First-principles data

r2SCAN+rVV10 gives cubic Cs<sub>2</sub>BiGaBr<sub>6</sub> (Fm-3m, No. 225) a volume of 37.2 Å3/atom.

When Ba2YNbO6 (Fm-3m) is measured, the volume is 14.99 Å³/atom (diffraction). r²SCAN predicts that cubic barium yttrium niobate (Fm-3m, No. 225) has a volume of 15.1 Å3/atom.

r2SCAN+rVV10 predicts that hexagonal KNbTe<sub>2</sub> (P-6m2, No. 187) has a volume of 27.9 Å3/atom.

r²SCAN gives tetragonal ThRh<sub>2</sub>Si<sub>2</sub> (I4/mmm, No. 139) a volume of 17.1 Å3/atom.

r²SCAN gives tetragonal Li<sub>7</sub>Cu<sub>2</sub>Nb<sub>3</sub>S<sub>12</sub> (P-42m, No. 111) a volume of 26.1 Å3/atom.

As measured, Ca3SiO (Pnma) has a volume of 20.98 Å³/atom (diffraction). r2SCAN+rVV10 predicts that orthorhombic inverse perovskite Ca<sub>3</sub>SiO (Pnma, No. 62) has a volume of 20.6 Å3/atom.

r²SCAN predicts that tetragonal HgB<sub>2</sub>Se<sub>4</sub> (I-4, No. 82) has a volume of 20.4 Å3/atom.

r²SCAN predicts that tetragonal TbRhSi<sub>3</sub> (I4mm, No. 107) has a volume of 16.9 Å3/atom.

r²SCAN predicts that tetragonal Co<sub>2</sub>NiAl<sub>4</sub> (P4/mmm, No. 123) has a volume of 12.9 Å3/atom.

r²SCAN gives trigonal HfTaCAs (P-3m1, No. 164) a volume of 14.9 Å3/atom.

r²SCAN gives hexagonal PrAgSn (P6<sub>3</sub>mc, No. 186) a volume of 25.8 Å3/atom.

r2SCAN+D4 predicts that triclinic NbTe<sub>4</sub>I (P-1, No. 2) has a volume of 33.3 Å3/atom.

r2SCAN+rVV10 gives Cs2AgPdI5 (Pmm2) a volume of 40.8 Å3/atom.

r²SCAN gives orthorhombic Cu<sub>2</sub>CdSiSe<sub>4</sub> (Pmn2<sub>1</sub>, No. 31) a volume of 22.4 Å3/atom.

r²SCAN gives rhombohedral lithium hexafluoroniobate (R-3, No. 148) a volume of 13.3 Å3/atom.

r²SCAN predicts that HfZr2N3 (R-3m) has a volume of 11.9 Å3/atom.

r²SCAN gives cubic Ca<sub>3</sub>LuPd<sub>4</sub> (Im-3m, No. 229) a volume of 20.9 Å3/atom.

r²SCAN gives AcIrB (Cmce) a volume of 20.5 Å3/atom.

r²SCAN predicts that cubic BaTl (Pm-3m, No. 221) has a volume of 39.5 Å3/atom.

vdW-DF3-opt2 gives orthorhombic gold(III) phosphate (Ibam, No. 72) a volume of 12.5 Å3/atom.

r²SCAN gives cubic LiPt<sub>2</sub>Be (Fm-3m, No. 225) a volume of 11.6 Å3/atom.

GGA-PBEsol gives hexagonal LiCaHg (P-6m2, No. 187) a volume of 24.4 Å3/atom.

r²SCAN gives Sn3Si (F-43m) a volume of 31.2 Å3/atom.

As measured, TlTe (I4/mcm) has a volume of 32.37 Å³/atom (diffraction). r2SCAN+rVV10 gives TlTe (Pm-3m) a volume of 30.4 Å3/atom.

r²SCAN gives rhombohedral TiNbC<sub>2</sub> (R-3m, No. 166) a volume of 10.7 Å3/atom.

r²SCAN gives GaAl (P-3m1) a volume of 16.9 Å3/atom.

r²SCAN predicts that tetragonal ScNi<sub>2</sub>Cu<sub>2</sub> (I4/mmm, No. 139) has a volume of 12.8 Å3/atom.

As measured, NiP2 (C2/c) has a volume of 14.50 Å³/atom (diffraction). r²SCAN predicts that NiP2 (P21/c) has a volume of 14.0 Å3/atom.

r2SCAN+rVV10 predicts that rhombohedral SrLaSn<sub>2</sub>As<sub>3</sub> (R3m, No. 160) has a volume of 28.2 Å3/atom.

r2SCAN+rVV10 gives orthorhombic Cs<sub>2</sub>TiO<sub>2</sub>F<sub>2</sub> (Fmm2, No. 42) a volume of 18.0 Å3/atom.

r²SCAN predicts that CsIn4SbAs (I-4m2) has a volume of 36.0 Å3/atom.

r²SCAN predicts that orthorhombic ScNbB<sub>4</sub> (Immm, No. 71) has a volume of 9.5 Å3/atom.